crystal, symmetry, case, theory, remark, result, lab value
Nb6PtAg, Pm-3, "Au(Pt), 1 in 4", AM05, -, density of states within about 0.4 eV of the Fermi level 1.097 states/eV per atom, -
NbNiGe, Pnma, -, DFT (r2SCAN), -, volume 14.1 Å³ per atom, -
L12 TiRh3, -, "Mo(Ti), 1 in 8", hybrid DFT (HSE06), -, substitution energy 1.46 eV, -
Al2B5N7, Cm, "neutral v(B) (site 2 of 3), 42-atom cell", GW (G₀W₀@r2SCAN), -, calculated widest gap near the Fermi level 1.778 eV; calculated gap between filled and empty levels 1.707 eV, -
Mn4Co3Ni, P4/mmm, -, MACE-MPA-0 (machine-learned potential), -, bulk modulus 170 GPa, -
Na2GeSe3, P2_1/c, "As(Se) (site 2 of 3), 1 in 24", DFT (PBEsol), -, net spin moment of the cell 1 μB; largest spin moment on one atom 0.351 μB, -
TaPd3, P2_1/m, -, DFT (PBEsol), -, energy of formation -0.52 eV per atom, TaPd3 (I4/mmm): formation enthalpy -144.4 kJ/mol (direct synthesis calorimetry at 1473 K)
Zr2Nb3Fe, R-3m, "Sc(Nb), 8.33% Sc", hybrid DFT (HSE06), -, density of states within about 0.4 eV of the Fermi level 0.648 states/eV per atom, -
Y2HfN3(10-10) surface, P-3m1, 8.6 Å film, r2SCAN+SOC, -, work function 3.36 eV, -
Cs4RuO4, -, "(010) film, about 13 Å thick (on the ordered crystal's own axes)", AM05, -, electron affinity 2.21 eV, -
Y2AuZn(110) surface, Fm-3m, 7.5 Å film, DFT (PBEsol), -, work function 3.52 eV, -
SrLiAgO2, P-4m2, -, PBEsol+D3(BJ), doubtful: it includes the strain energy of another functional's geometry, energy of formation -1.66 eV per atom, -